Computed values

Crystal, Symmetry, Case, Method, Result, lab value
PtTc2, "R-3m, no. 166", -, PBE, magnetic moment 0.0 μB per atom, -
RhCaGeH, "P4/nmm, no. 129", -, r2SCAN, decomposition energy ΔE_d (compound minus competing phases) 25 meV atom⁻¹; N(E_F) 0.19 per eV per atom, -
NaSi2N3, "Imm2, no. 44", -, HSE06, heat of formation -1.0 eV per atom, -
AuSc2GeTe5, P2/m, -, r2SCAN+rVV10, magnetic moment 0.0 μB per atom, -
Zn2Ba2As2O, "P-4m2, no. 115", -, r2SCAN, ρ_calc 5.74 g cm⁻³; decomposition energy ΔE_d (compound minus competing phases) 51 meV atom⁻¹; cohesion energy 3.58 eV per atom, -
AgY, "Cmcm, no. 63", -, r2SCAN+rVV10, ρ_calc 6.73 g cm⁻³; decomposition energy ΔE_d (compound minus competing phases) 29 meV atom⁻¹; cohesion energy 4.04 eV per atom; N(E_F) 0.87 per eV per atom, -
Cd2PdSr6, "P-62m, no. 189", "wavelength: 633, thickness: 10", PBEsol, chroma √(a*² + b*²) 13; solar absorptance of a flat surface 35 %; visible light transmittance of a film 10 nm thick 51 %; width of the energy window where the principal components of Re ε differ in sign 0.00 eV; reflectance contrast between polarisations at 633 nm 1 points; ⟨σ_abs⟩/V over the 400–700 nm band for a small sphere in H₂O 48.3 μm² per μm³, -
MoSeS, "Pm, no. 6", -, r2SCAN, calculated E_g 1.1 eV, "MoSeS (P3m1): band gap 1.96 eV (film, 1 layer, 13 K, scanning tunnelling spectroscopy)"
OsRuTi2, "Fm-3m, no. 225", -, r2SCAN, magnetic moment 0.0 μB per atom, -
AuSbTe, "C2/c, no. 15", -, r2SCAN+D4, heat of formation -0.1 eV per atom, -
CaYbNi2H4, P4/mmm, -, r2SCAN, volume per atom 10 Å³ per atom, -
NaTlPtS2, Cmc21, -, PBE, magnetic moment 0.0 μB per atom, -